DFT results

Task: estimate the v2-sregTM result for MnCoSn<sub>2</sub> (space group P6/mmm, no. 191) (collinear up-up-down state).
Answer: net magnetic moment μ 0.16 μ_B/atom

Task: estimate the PET-OMat-S (machine-learned potential) result for NaC (space group P-6m2, no. 187).
Answer: volume 13.6 Å3/atom
In experiments on NaC (I41/acd), the volume is 18.12 Å³/atom (diffraction).

Task: estimate the WC result for Mg<sub>4</sub>ZnHgAs<sub>4</sub> (space group P3m1, no. 156).
Answer: strong-absorption edge at α = 10 × 10⁴ cm⁻¹ 1.359 eV, reflectance at 589 nm 44.95 %, n at 589 nm 4.492, k (589 nm) 1.573, n at 193 nm 0.887 and k (193 nm) 2.342

Q: What does r2SCAN+D3(BJ) give for TaF<sub>3</sub>Br (space group C2/m, no. 12)?
A: The first-shell ⟨d⟩ at the F site is 1.985 angstrom.

Task: estimate the DFT-r2SCAN result for Cs<sub>2</sub>CoSeSF (space group Cm, no. 8).
Answer: volume 23.3 Å3/atom

Task: estimate the MS-PBEl result for PbMn<sub>2</sub>F<sub>6</sub> (space group P-31m, no. 162) (remark: doubtful).
Answer: harmonic average of the effective mass of holes over crystal directions 3.038 m₀

Task: estimate the DFT-HSE06 result for SrMgAg<sub>2</sub>Au<sub>3</sub> (space group C2, no. 5).
Answer: volume 20.7 Å3/atom

Q: What does DFT-PBEsol give for SnHgZn<sub>2</sub>Te<sub>2</sub>Se<sub>2</sub> (space group P1, no. 1)?
A: The theoretical E<sub>g</sub> is 0.52 eV.

Q: What does PET-OMAD-S+D3(BJ) (machine-learned potential) give for InAlSe<sub>3</sub> (space group Cmc2<sub>1</sub>, no. 36) ((010) biaxial strain, ε = -1.5%)?
A: The E<sub>strained</sub> − E<sub>unstrained</sub> is 3.862 meV per atom and the average in-plane normal stress (+ tensile, − compressive) is -1.728 GPa.

Task: estimate the PET-OMat-S (machine-learned potential) result for CrRuIrGa (space group R3m, no. 160).
Answer: Voigt–Reuss–Hill shear modulus 110.3 GPa, VRH-averaged elastic modulus E 286.0 GPa, elastic stiffness c11 397.1 GPa, elastic stiffness c12 161.0 GPa, elastic stiffness c13 141.6 GPa and elastic stiffness c33 418.0 GPa

Task: estimate the PET-OMAD-S (machine-learned potential) result for Nb<sub>4</sub>Zn<sub>3</sub> (space group P6/mmm, no. 191).
Answer: Voigt–Reuss–Hill shear modulus 80.26 GPa, VRH-averaged elastic modulus E 204.8 GPa, elastic stiffness c11 250.6 GPa, elastic stiffness c12 112.2 GPa, elastic stiffness c13 85.85 GPa and elastic stiffness c33 301.0 GPa

Task: estimate the MS1 result for Ga<sub>4</sub>BN<sub>4</sub>As (space group R3m, no. 160) (at 2 GPa).
Answer: theoretical E<sub>g</sub> 0.00 eV

Q: What does WC give for cubic Laves phase TiCo<sub>2</sub>?
A: The mean density of states in a window of roughly ±0.2 eV centred on E<sub>F</sub> is 1.388 states/eV per atom.

Q: What does BEEF-vdW give for RbZnP (space group P-6m2, no. 187)?
A: The minimum optical phonon frequency ω<sub>min</sub> at the Γ point (imaginary modes negative) is 75.98 cm⁻¹.

Q: What does DFT-HSE06 give for Pt2Cu2Ga (space group R-3m)?
A: The E<sub>f</sub> is -0.12 eV per atom.

Q: What does DFT-HSE06 give for Cd<sub>5</sub>Hg<sub>3</sub>S<sub>8</sub> (space group P3m1, no. 156) ((11-20) biaxial strain, ε = +0.8%)?
A: The theoretical E<sub>g</sub> is 1.19 eV.

Task: estimate the DFT-r2SCAN result for Ga2Al2BAs5 (space group P1) (P1 order with 63% unlike pairs).
Answer: harmonic average of the effective mass of holes over crystal directions 0.196 m₀ and energy relative to the Cm ordering with 58% unlike pairs 0.050 meV per atom

Task: estimate the DFT-PBEsol result for Rb3NiH6 (space group Fm-3m).
Answer: bulk modulus K 20 GPa

Q: What does DFT-r2SCAN give for Föppl-structure LiO ((10-10) biaxial strain, ε = -1.5%)?
A: The theoretical E<sub>g</sub> is 2.83 eV.
In the lab, unstrained LiO (P63/mmc) shows an optical gap of 3.0 eV (powder, 295 K, UV/Vis diffuse reflectance).

Q: What does DFT-r2SCAN give for ZrMoSi<sub>2</sub>C<sub>4</sub> (space group P3m1, no. 156)?
A: The mean density of states in a window of roughly ±0.4 eV centred on E<sub>F</sub> is 0.300 states/eV per atom.

Task: estimate the DFT-r2SCAN result for SrHfN<sub>2</sub>O<sub>8</sub> (space group P-3, no. 147).
Answer: volume 11.4 Å3/atom

Task: estimate the r2SCAN+D3(BJ) result for CaSbS3 (space group R-3).
Answer: electron band mass 0.83 m₀

Task: estimate the DFT-r2SCAN result for Fe<sub>2</sub>Ni<sub>9</sub>Ge (space group P4/mmm, no. 123).
Answer: mean density of states in a window of roughly ±0.4 eV centred on E<sub>F</sub> 0.577 states/eV per atom, spin polarization near the Fermi level -48.82 %, Voigt–Reuss–Hill shear modulus 104.2 GPa, VRH-averaged elastic modulus E 268.6 GPa, elastic stiffness c11 305.0 GPa and elastic stiffness c12 168.8 GPa

Task: estimate the DFT-HSE06 result for Sr<sub>3</sub>C (space group Cmme, no. 67) (at 1.5 GPa).
Answer: theoretical E<sub>g</sub> 0.00 eV

Task: estimate the DFT-PBEsol result for Rh<sub>3</sub>Pt<sub>4</sub> (space group Immm, no. 71) (at 4 GPa).
Answer: volume 14.2 Å3/atom

Task: estimate the DFT-PBEsol result for VC (space group Cmcm, no. 63).
Answer: E<sub>f</sub> -0.11 eV per atom
Experimentally, VC (Fm-3m) has a formation enthalpy of -101 kJ/mol (298 K).

Task: estimate the DFT-r2SCAN result for LuGaF6 (space group R-3).
Answer: Voigt–Reuss–Hill shear modulus 28.45 GPa, VRH-averaged elastic modulus E 57.00 GPa, elastic stiffness c11 49.86 GPa, elastic stiffness c12 -20.75 GPa and elastic stiffness c13 19.54 GPa

Task: estimate the vdW-DF-cx result for Ba3Sc2HfO9 (space group P-3m1) (-0.5% biaxial strain in the (0001) plane).
Answer: volume 14.4 Å3/atom

Q: What does DFT-r2SCAN give for RbLiIrCl<sub>6</sub> (space group P-31m, no. 162)?
A: The mean density of states in a window of roughly ±0.4 eV centred on E<sub>F</sub> is 0.344 states/eV per atom and the total-energy difference E − E(ordered P312) is 186.7 meV per atom.

Task: estimate the DFT-PBEsol result for Ag<sub>4</sub>Au<sub>5</sub>Pd (space group P2/m, no. 10).
Answer: Debye temperature derived from elastic moduli 204.9 K

Q: What does DFT-HSE06 give for La<sub>3</sub>Ag<sub>2</sub>NiSn<sub>3</sub> (space group P-62m, no. 189) (remark: without LO-TO splitting)?
A: The highest-frequency Γ mode without LO–TO splitting is 163 cm⁻¹.

Q: What does rev-vdW-DF2 give for Bi2OSe2 (space group P4/nmm) (at 2 GPa)?
A: The electron band mass is 0.17 m₀.